r²SCAN predicts that RbUO3Cl in P21/m (+1% uniaxial strain along [100]) (remark: without LO-TO splitting) has a top optical phonon of 838 cm-1. r²SCAN gives CaGe4O9 in C2 (-1% biaxial strain in the (010) plane) a lattice constant a of 7.146 Å, a lattice constant b of 11.23 Å, a lattice constant c of 4.680 Å, a density of 4.674 g/cm³, a mean distance to the nearest neighbour of 1.804 Å and a shortest distance from O to its first shell of neighbours of 1.740 Å. Experiment gives unstrained CaGe4O9 (hexagonal) a density of 4.61 g/cm³. SOGGA11 predicts that VTi2Si2C5 in P3m1 has a density of states within about 0.2 eV of the Fermi level of 0.525 states/eV per atom and a largest spin moment on one atom of 0.000 μB. r2SCAN+SOC gives MgZr4N5 in Immm (-1.5% biaxial strain in the (001) plane) a calculated band gap of 0.00 eV. r²SCAN predicts that cubic intermetallic PtLi7 in Fm-3m, cubic has a volume of 15.5 Å³/atom. r2SCAN+D3(BJ) predicts that rhombohedral MgCd3S4 (magnesium cadmium sulfide) in R3m, rhombohedral has a calculated smallest direct gap of 1.880 eV. GGA-PBEsol predicts that Cr2AuSe4 in Fd-3m (spins tetrahedral) has a largest spin moment on one atom of 2.540 μB, an energy relative to the parallel start of 109.1 meV per Cr atom and a density of states within about 0.4 eV of the Fermi level of 0.521 states/eV per atom. HSE gives cubic intermetallic MnCo2Zn in Fm-3m, cubic a net moment of 1.84 μB/atom. PBEsol+SOC gives Fe3As in Pm-3n a density of states within about 0.2 eV of the Fermi level of 0.674 states/eV per atom, a largest spin moment on one atom of 2.251 μB and a largest orbital moment on one atom, in size of 0.051 μB. GGA-PBEsol gives triclinic Li7Nb12N24 (lithium niobium nitride) in P-1, triclinic (remark: doubtful) an energy of formation of -0.60 eV/atom. HSE gives tetragonal intermetallic V5Zn2Al in I4/mmm, tetragonal (remark: without LO-TO splitting) a top optical phonon of 438 cm-1. GGA-PBEsol gives AlSc2InN4 in P2/m (remark: without LO-TO splitting) a top optical phonon of 677 cm-1. PBEsol+DMFT gives Mo3Ge in Pm-3m a largest lasting moment of a d shell in the paramagnet of 0.141 μB, a largest instantaneous moment of a d shell of 1.728 μB and a mass enhancement of the quasiparticles of 1.137. r2SCAN+SOC predicts that tetragonal intermetallic Hf4Ru5Li in P4/mmm, tetragonal has a calculated band gap of 0.00 eV. r²SCAN predicts that rhombohedral NaCa3Ta4N8 (sodium calcium tantalum nitride) in R-3m, rhombohedral (ε_[11-20] = +0.75%, uniaxial) has a density of states within about 0.4 eV of the Fermi level of 0.295 states/eV per atom, an energy relative to the unstrained cell of 0.769 meV/atom and a uniaxial stress, positive in tension of 2.900 GPa. r²SCAN gives monoclinic C8H7PO2 in P2_1, monoclinic a mean electron mass of 4.57 m_e. GGA-PBEsol gives LiMnBi in P4/nmm (on the lattice of LiMnSb) a mean distance to the nearest neighbour of 2.725 Å and a mean distance from the Bi site to its 8 nearest neighbours of 2.729 Å. GGA-PBEsol predicts that tetragonal Pb4SnSeTe4 in I4/mmm, tetragonal has a shear modulus (Hill average) of 27.67 GPa, a Young's modulus (Hill average) of 69.20 GPa, an elastic constant C11 of 81.73 GPa, an elastic constant C12 of 51.17 GPa and an elastic constant C13 of 5.49 GPa. TASK predicts that orthorhombic SnGeCSi5 in P222, orthorhombic (ε_[001] = +1.5%, uniaxial) has a density of states within about 0.2 eV of the Fermi level of 0.071 states/eV per atom. DFT-LDA gives orthorhombic intermetallic Nb4ReMo in Cmmm, orthorhombic a density of states within about 0.2 eV of the Fermi level of 0.584 states/eV per atom. HSE gives rhombohedral Pb2Sn2MgS5 (lead tin magnesium sulfide) in R3m, rhombohedral (at a pressure of 8 GPa) a density of states within about 0.2 eV of the Fermi level of 0.027 states/eV per atom. SevenNet-0 (machine-learned potential) predicts that RbCaCO3F in P-6m2 has a volume of 15.7 Å³/atom. As measured, RbCaCO3F (P-62m) has a volume of 15.51 Å³/atom (293 K, diffraction). SevenNet-0 (machine-learned potential) predicts that trigonal copper(I) hexafluoroantimonate in P-3m1, trigonal has an energy relative to the R-3 order of 89.05 meV/atom. r²SCAN gives Cu2AlBSe4 in I-4 a volume of 19.3 Å³/atom. PBE0 predicts that tetragonal CuIn3Sb2Te2 in P-4m2, tetragonal (remark: doubtful: the run may have ended in a false, metastable or unconverged electronic or spin state) has a calculated band gap of 0.00 eV. MACE-MPA-0 (machine-learned potential) predicts that RhNiAgAl3 in Amm2 (remark: without LO-TO splitting) has a top optical phonon of 314 cm-1. AM05 predicts that rhombohedral intermetallic Mg2ScPd9 in R-3m, rhombohedral has a density of states within about 0.4 eV of the Fermi level of 0.649 states/eV per atom. MS1 gives tetragonal Co4Ni4N (cobalt nickel nitride) in I4/mmm, tetragonal (ε_[001] = +2.4%, uniaxial) a net moment of 1.01 μB/atom. HSE gives Sr2Cu2Al in R-3m (+2.4% biaxial strain in the (0001) plane, other dimensions held) a calculated band gap of 0.00 eV. r²SCAN gives monoclinic germanium dioxide in C2/m, monoclinic (+1% uniaxial deformation along [001], cell otherwise fixed) a mean electron mass of 0.52 m_e. GGA-PBEsol gives monoclinic intermetallic Ni2Ru in P2/m, monoclinic a mean distance from the Ru site to its 12 nearest neighbours of 2.535 Å. TPSS gives Rh in Fm-3m (+2% biaxial strain in the (110) plane) a density of states within about 0.2 eV of the Fermi level of 1.400 states/eV per atom, a mean Fermi velocity of 5.719 10⁵ m/s, an energy relative to the unstrained cell of 19.84 meV/atom and a mean in-plane stress, positive in tension of 11.07 GPa.